{"formula": "Ga1 O3 Sc1", "sg": "No. 221", "xc": "r2SCAN", "remark": "without LO-TO splitting", "maximum zone-center phonon frequency (no LO-TO splitting) [cm⁻¹]": 819}
{"formula": "Na1 Zn2", "sg": "No. 227", "case": "under 2.5 GPa", "xc": "PET-OMat-S (machine-learned potential)", "remark": "without LO-TO splitting", "maximum zone-center phonon frequency (no LO-TO splitting) [cm⁻¹]": 219}
{"formula": "Ga5 In1 N8 Sc2", "sg": "No. 111", "xc": "GFN1-xTB (tight binding)", "remark": "without LO-TO splitting", "maximum zone-center phonon frequency (no LO-TO splitting) [cm⁻¹]": 578}
{"formula": "wurtzite ZnS", "sg": "No. 186", "case": "uniaxial strain ε = +2.4% along [11-20]", "xc": "PET-OMAD-S (machine-learned potential)", "remark": "without LO-TO splitting", "maximum zone-center phonon frequency (no LO-TO splitting) [cm⁻¹]": 335, "measured": "unstrained ZnS (F-43m): highest zone-centre phonon = 276.9 cm⁻¹ (inelastic neutron scattering at room temperature)"}
{"formula": "ThAl", "sg": "Cmcm", "xc": "r2SCAN", "remark": "without LO-TO splitting", "maximum zone-center phonon frequency (no LO-TO splitting) [cm⁻¹]": 344}
{"formula": "Ba2YNbO6", "sg": "Fm-3m", "xc": "PET-MAD-S 1.6+D3(BJ) (machine-learned potential)", "remark": "without LO-TO splitting", "maximum zone-center phonon frequency (no LO-TO splitting) [cm⁻¹]": 796, "measured": "highest zone-centre phonon = 806 cm⁻¹ (powder, Raman)"}
{"formula": "Sn2ZrTiO6", "sg": "P4/mmm", "xc": "SevenNet-0 (machine-learned potential)", "remark": "without LO-TO splitting", "maximum zone-center phonon frequency (no LO-TO splitting) [cm⁻¹]": 733}
{"formula": "Br2 K1 Tl1", "sg": "No. 164", "xc": "PBE", "remark": "without LO-TO splitting", "maximum zone-center phonon frequency (no LO-TO splitting) [cm⁻¹]": 117}
{"formula": "As1 B6 P5", "sg": "No. 8", "xc": "PET-OMAD-S (machine-learned potential)", "remark": "without LO-TO splitting", "maximum zone-center phonon frequency (no LO-TO splitting) [cm⁻¹]": 789}
{"formula": "ordered KIn1.5Ga1.5", "sg": "No. 160", "xc": "PET-MAD-S 1.6 (machine-learned potential)", "remark": "without LO-TO splitting", "maximum zone-center phonon frequency (no LO-TO splitting) [cm⁻¹]": 187}
{"formula": "zinc-blende Si0.5Ge0.5", "xc": "PBE", "remark": "without LO-TO splitting", "maximum zone-center phonon frequency (no LO-TO splitting) [cm⁻¹]": 397, "measured": "Si0.5Ge0.5 (diamond-type random alloy, Fd-3m): highest zone-centre phonon = 490 cm⁻¹ (film, 300 K, Raman scattering)"}
{"formula": "Ge1 O8 Ti3", "sg": "No. 149", "case": "uniaxial strain ε = -1.5% along [0001]", "xc": "rigid-ion Morse (force field)", "remark": "doubtful; without LO-TO splitting", "maximum zone-center phonon frequency (no LO-TO splitting) [cm⁻¹]": 1026}
{"formula": "α-Li2O", "case": "ε_biax = +3.6% in the (110) plane, all other strains zero", "xc": "PBEsol", "remark": "without LO-TO splitting", "maximum zone-center phonon frequency (no LO-TO splitting) [cm⁻¹]": 520, "measured": "unstrained Li2O (antifluorite, Fm-3m): highest zone-centre phonon = 520 cm⁻¹ (powder, Raman spectroscopy)"}
{"formula": "Ca1 Fe4 Ta1", "sg": "No. 216", "xc": "MACE-MPA-0 (machine-learned potential)", "remark": "without LO-TO splitting", "maximum zone-center phonon frequency (no LO-TO splitting) [cm⁻¹]": 267}
{"formula": "K2VNbO6", "sg": "Pm", "xc": "PBEsol", "remark": "without LO-TO splitting", "maximum zone-center phonon frequency (no LO-TO splitting) [cm⁻¹]": 908}
{"formula": "O3 Re1", "sg": "No. 182", "case": "under biaxial strain of +1.5% in the (0001) plane", "xc": "PBEsol", "remark": "without LO-TO splitting", "maximum zone-center phonon frequency (no LO-TO splitting) [cm⁻¹]": 898}
{"formula": "Cd1 H2 O2", "sg": "No. 164", "case": "ε_biax = -2.4% in the (0001) plane, all other strains zero", "xc": "PBE+D3(BJ)", "remark": "without LO-TO splitting", "maximum zone-center phonon frequency (no LO-TO splitting) [cm⁻¹]": 3684, "measured": "unstrained Cd1 H2 O2 (P-3m1): highest zone-centre phonon = 3607 cm⁻¹ (powder, infrared absorption)"}
{"formula": "Cd1 Se1 Te1 Zn1", "sg": "No. 156", "case": "uniaxial strain ε = +0.8% along [11-20]", "xc": "PBEsol", "remark": "without LO-TO splitting", "maximum zone-center phonon frequency (no LO-TO splitting) [cm⁻¹]": 204}
{"formula": "Mn1 Zn3", "sg": "No. 221", "xc": "PBEsol", "remark": "not the ground state; without LO-TO splitting", "maximum zone-center phonon frequency (no LO-TO splitting) [cm⁻¹]": 247}
{"formula": "IrNi3SiGe3", "sg": "Pm", "xc": "MACE-MPA-0 (machine-learned potential)", "remark": "without LO-TO splitting", "maximum zone-center phonon frequency (no LO-TO splitting) [cm⁻¹]": 307}
{"formula": "Nb3Hf2C2N3", "sg": "Imm2", "xc": "MACE-MPA-0 (machine-learned potential)", "remark": "without LO-TO splitting", "maximum zone-center phonon frequency (no LO-TO splitting) [cm⁻¹]": 567}
{"formula": "stannite Ag2ZnSnS4", "xc": "SevenNet-l3i5+D3(BJ) (machine-learned potential)", "remark": "without LO-TO splitting", "maximum zone-center phonon frequency (no LO-TO splitting) [cm⁻¹]": 324}
{"formula": "Ba4 O1 Se3", "sg": "No. 221", "xc": "MACE-MPA-0 (machine-learned potential)", "remark": "without LO-TO splitting", "maximum zone-center phonon frequency (no LO-TO splitting) [cm⁻¹]": 136}
{"formula": "Mg2Pb", "sg": "Fm-3m", "case": "+1.5% uniaxial strain along [001]", "xc": "PET-OMat-S (machine-learned potential)", "remark": "without LO-TO splitting", "maximum zone-center phonon frequency (no LO-TO splitting) [cm⁻¹]": 195}